Within r2SCAN with HSE06 band edges, Ti on the Hf site ($\mathrm{Ti_{Hf}}$) in tetragonal Ba$_{2}$HfTiO$_{6}$ (space group P4mm, tetragonal) (growth conditions giving the lowest defect formation energy) is found to have a formation energy (charge +1, Fermi level at VBM) of -0.38 eV, a formation energy (charge 0, Fermi level at VBM) of 0.12 eV, a formation energy (charge -1, Fermi level at VBM) of 3.77 eV and a formation energy (charge -2, Fermi level at VBM) of 8.17 eV. Within r2SCAN+SOC, MnNiPdPt (space group Pmmm) is found to have an orbital contribution to the Pd magnetic moment with spins oriented along the a axis of 0.004 Bohr magnetons and an orbital contribution to the Pt magnetic moment with spins oriented along the a axis of 0.081 Bohr magnetons. Within r2SCAN with HSE06 band edges, Al on the In site ($\mathrm{Al_{In}}$) in monoclinic InAl$_{7}$N$_{8}$ (space group Cm, monoclinic) (chemical potentials set by the host's decomposition products) (remark: Its formation energy is below zero at every Fermi level, so either the crystal takes up this defect in bulk, or a competing phase that would limit it isn't listed) is found to have a formation energy (charge 0, Fermi level at VBM) of -0.76 eV. Conduction electrons in monoclinic CaAlH$_{5}$ (space group P2$_{1}$/c, monoclinic) was studied in HSE06+SOC, where its 300 K Seebeck coefficient when doped to 1e+21 carriers per cubic centimeter equals -15 μV/K. The 197Au Mössbauer parameters of rhombohedral Ba$_{12}$PdAu$_{6}$ (space group R$\bar{3}$, rhombohedral) was studied in r2SCAN, where its Au quadrupole splitting equals -1.63 mm/s, its EFG V$_{zz}$ (Au) equals -14.7 ×10²¹ V/m² and its gold electric field gradient (EFG) asymmetry parameter equals 0.55. Within r2SCAN, tetragonal Co$_{4}$NiIr$_{4}$ (space group I4/mmm, tetragonal) is found to have an EFG V$_{zz}$ (Ir) of -6.42 ×10²¹ V/m², an iridium electric field gradient (EFG) asymmetry parameter of 0.23, an unsigned quadrupole coupling constant (QCC) of Ir of 127 MHz and a highest-frequency Ir NQR line of 63.9 MHz. orthorhombic Fe$_{13}$Ni$_{3}$ (space group Amm2, orthorhombic) was studied in r2SCAN+SOC, where its anisotropy constant K equals 0.16 MJ/m³, its E$_{MCA}$ equals 0.012 meV per magnetic atom, its magnetic anisotropy field H$_{K}$ equals 0.17 T, its hardness parameter κ equals 0.19 and its theoretical limit of the magnetic energy product (BH)_max equals 297 kJ/m³. Within r2SCAN, tetragonal Pt$_{12}$Si$_{5}$ (space group I4/m, tetragonal) is found to have a lowest of the three principal unscreened plasma energies of 2.94 eV, an energy of the lowest-lying plasmon of 18.23 eV and a hyperbolic bandwidth of 0.00 eV. rhombohedral K$_{4}$LaNp$_{3}$S$_{8}$ (space group R$\bar{3}$m, rhombohedral) was studied in r2SCAN+rVV10 shifted to the HSE06 gap, where its refractive index n (λ → ∞) equals 2.31, its index of refraction at 589 nm equals 2.73, its long-wavelength refractive-index anisotropy equals 0.346, its optical birefringence at 589 nm equals 0.814 and its absorption threshold for vertical transitions at α = 1 μm⁻¹ equals 1.80 eV. tetragonal YCo$_{2}$Ge$_{2}$ (space group I4/mmm, tetragonal) was studied in r2SCAN+SOC, where its anisotropy constant K equals 0.54 MJ/m³ and its E$_{MCA}$ equals 0.13 meV per magnetic atom. LaAuGe (space group P-6m2) was studied in r2SCAN, where its EFG V$_{zz}$ (Au) equals 40.3 ×10²¹ V/m² and its gold electric field gradient (EFG) asymmetry parameter equals 0.00. tetragonal Cu$_{2}$MgGeSe$_{4}$ (space group I$\bar{4}$2m, tetragonal) was studied in r2SCAN, where its polaron-renormalised hole mass equals 0.72 m_0. Within HSE06+SOC, monoclinic CaCuScTe$_{3}$ (space group P2$_{1}$/m, monoclinic) is found to have an intrinsic S at T = 300 K along the principal axis with the smallest σ of 680 μV/K. TaNi2Ga on Si(111) was studied in r2SCAN, where its interfacial energy per unit area (γ$_{int}$) equals 0.00 J m⁻². Holes in BaS4O13 (space group C2/c) was studied in r2SCAN+SOC (remark: The holes are so heavy that they may hop rather than move in bands, which the calculation assumes), where its largest ratio of power factor to scattering time at 300 K equals 4.9 ×10¹⁰ W/(m K² s), its largest ratio of power factor to scattering time at 600 K equals 4.5 ×10¹⁰ W/(m K² s) and its largest ratio of power factor to scattering time at 900 K equals 3.7 ×10¹⁰ W/(m K² s). In the lab, AgGaSe2 (I-42d) shows a band gap of 1.79 eV. Within G0W0@r2SCAN, chalcopyrite AgGaSe$_{2}$ (based on the r2SCAN crystal structure) is found to have a calculated band gap of 1.7 eV.